DFT results

Crystal	Symmetry	experiment	Method	Volume [Å³/atom]
C40 vanadium disilicide	-	volume 12.82 Å³/atom (diffraction)	r2SCAN+rVV10	12.4
hexagonal WMo$_{5}$C$_{6}$	P$\bar{6}$m2	-	optB88-vdW	10.5
orthorhombic NaLi$_{2}$Se$_{2}$S$_{7}$	Imm2	-	r2SCAN+D3(BJ)-ATM	21.1
monoclinic CsInSe$_{2}$	C2/c	-	PET-OMAD-S (machine-learned potential)	36.4